DFT results

the Co-Ni-Cu compound Co$_{2}$NiCu$_{3}$ (P3m1) was studied in DFT (LDA), where its density of states within about 0.4 eV of the Fermi level equals 0.982 states/eV per atom and its largest spin moment on one atom equals 1.536 μB.
A (110) surface slab of Ir-Co-Al compound IrCo$_{2}$Al (~7 Å thick, outermost Al replaced by Cu) was studied in DFT-PBEsol, where its work function equals 5.06 eV.
A (11$\bar{2}$0) surface slab of K-Ba-Bi compound KBaBi (~12 Å thick, outermost K replaced by Rb) was studied in DFT-r2SCAN, where its electron affinity equals 2.23 eV.
A sheet of W3MoS8 (Pm) (1 layer) was studied in DFT (LDA), where its electron affinity equals 4.23 eV.
The $\mathrm{Au_{Pt}}^{×}$ defect in Pt-Au compound PtAu$_{4}$ (I4/m) (platinum-rich, 30 atoms/cell) was studied in DFT-PBEsol, where its defect formation energy equals -0.19 eV.
Within LAK, La6HfSc2 (Immm) (remark: doubtful: it includes the strain energy of another functional's geometry) is found to have an energy of mixing from La2Sc and La2Hf in the Immm structure of -0.224 meV/atom.
Within HISS, Na substituting for Si (site 2 of 2) in alpha-Si3N4 (P31c) (1 in 24) (remark: doubtful: the cell isn't fully relaxed) is found to have a calculated widest gap near the Fermi level of 3.900 eV, a calculated gap between filled and empty levels of 2.019 eV, a net spin moment of the cell of 3 μB and a largest spin moment on one atom of 0.604 μB. Experimentally, undoped Si3N4 (P31c) has an optical gap of 5.6 eV (powder, diffuse reflectance edge).
Within DFT-r2SCAN, the (110) facet of Ti-Pt-Cu compound TiPt$_{2}$Cu (P4/mmm) (d$_{slab}$ = 6.8 Å) is found to have a density of states within about 0.2 eV of the Fermi level of 0.391 states/eV per atom.
The $\mathrm{Y_{Ag}}^{×}$ defect in Ca-Y-Ag compound CaY$_{2}$Ag$_{6}$ (P6/mmm) (27 atoms/cell) was studied in DFT-r2SCAN, where its density of states within about 0.4 eV of the Fermi level equals 0.610 states/eV per atom.
Within DFT (LDA), a neutral Hf vacancy in Hf2GaC (R-3m) (28-atom cell) is found to have a density of states within about 0.4 eV of the Fermi level of 0.436 states/eV per atom.
Within DFT-PBEsol, a neutral H interstitial in ScInGaN3 (C2/m) (24-atom cell, from the pure elements) is found to have a defect formation energy of 1.58 eV.
Within PBEsol+DMFT, the (110) facet of Hf-Zr-Mo-Zn compound HfZrMoZn (P4mm) (d$_{slab}$ = 4.8 Å) is found to have a largest lasting moment of a d shell in the paramagnet of 0.147 μB, a largest instantaneous moment of a d shell of 1.765 μB and a mass enhancement of the quasiparticles of 1.063.
Within DFT-PBEsol, iron monogermanide (Pm$\bar{3}$m) is found to have a calculated band gap of 0.00 eV. Experimentally, FeGe (hexagonal kagome (CoSn type), P6/mmm) has a band gap of 0 eV (metallic, no gap).
The (100) facet of RuCs$_{2}$O$_{2}$Cl$_{4}$ (I4/mmm) (d$_{slab}$ = 3.6 Å) was studied in HISS+SOC, where its calculated band gap equals 4.09 eV.
Within DFT-HSE06, Ta substituting for Mo in K3MoO3F3 (R3) (14.3% Ta) is found to have a calculated widest gap near the Fermi level of 3.607 eV, a calculated gap between filled and empty levels of 1.602 eV, a net spin moment of the cell of 1 μB and a largest spin moment on one atom of 0.350 μB.
The (11$\bar{2}$0) facet of manganese zinc carbide Mn$_{2}$ZnC (R3m) (d$_{slab}$ = 4.2 Å) was studied in MACE-MPA-0 (machine-learned potential), where its surface energy equals 2.04 J/m².